DFT results

Calculations on Na2GeHfSe4 (P2/m, monoclinic) with r²SCAN yield a calculated widest gap near the Fermi level of 0.540 eV and a calculated gap between filled and empty levels of 0.540 eV.

Calculations on a Sc dopant on a Bi site (ScBi) in rhombohedral bismuth(III) telluride (1 of 14 replaced) with HSE yield a calculated widest gap near the Fermi level of 1.207 eV and a calculated gap between filled and empty levels of 1.207 eV. Experiment gives undoped Bi2Te3 (R-3m) a band gap of 0.15 eV (0 K).

Calculations on Pb substituting for Bi in RbK2BiI6 (R3) (1 in 4) with HSE yield a calculated widest gap near the Fermi level of 2.872 eV, a calculated gap between filled and empty levels of 0.553 eV, a net spin moment of the cell of 1 μB and a largest spin moment on one atom of 0.127 μB.

With HSE, we obtain for alpha-boron a calculated widest gap near the Fermi level of 2.044 eV and a calculated gap between filled and empty levels of 2.044 eV. In the lab, B (phase not stated) shows a band gap of 1.55 eV (298 K).

With GW (G0W0@PBEsol), we obtain for Mg2SnSiP4 (I-4, tetragonal) a calculated widest gap near the Fermi level of 2.021 eV and a calculated gap between filled and empty levels of 2.021 eV.

With HSE, we obtain for a La dopant on a Sr site (LaSr) in antiferrodistortive strontium titanium oxide (1 of 8 replaced) a calculated widest gap near the Fermi level of 3.372 eV and a calculated gap between filled and empty levels of 0.000 eV. Experiment gives undoped SrTiO3 (I4/mcm) a band gap of 3.2 eV (single crystal, 4.2 K, spectroscopic ellipsometry).

With r²SCAN, we obtain for Pb7S4Se3 (P1) a calculated widest gap near the Fermi level of 0.438 eV and a calculated gap between filled and empty levels of 0.438 eV.

With GGA-PBEsol, we obtain for Ge substituting for P in MgHgSn2P4 (I-4) (1 in 16) a calculated widest gap near the Fermi level of 0.228 eV and a calculated gap between filled and empty levels of 0.000 eV.

Calculations on As substituting for O in ZrSiO4 (I41/amd) (1 in 32) with HSE yield a calculated widest gap near the Fermi level of 2.109 eV, a calculated gap between filled and empty levels of 2.109 eV, a net spin moment of the cell of 1 μB and a largest spin moment on one atom of 0.335 μB. Experiment gives undoped ZrSiO4 (body-centred tetragonal, I41/amd) a band gap of 6.5 eV (approximate).

With evGW0@r2SCAN, we obtain for a N dopant on an O site (NO) (site 8 of 9) in aluminium oxide (Pm, monoclinic) (1 of 18 replaced) (remark: doubtful) a calculated widest gap near the Fermi level of 4.704 eV. Measurements on undoped Al2O3 (phase not stated) find a band gap of 8.8 eV (direct).

With AM05, we obtain for Pb2Cd2S3Te (Pm) a calculated widest gap near the Fermi level of 0.983 eV and a calculated gap between filled and empty levels of 0.983 eV.

Calculations on Mg4Cd4S2AsTe5 (P2, monoclinic) (intermediate pair) with r²SCAN yield a calculated widest gap near the Fermi level of 1.230 eV and a calculated gap between filled and empty levels of 0.187 eV.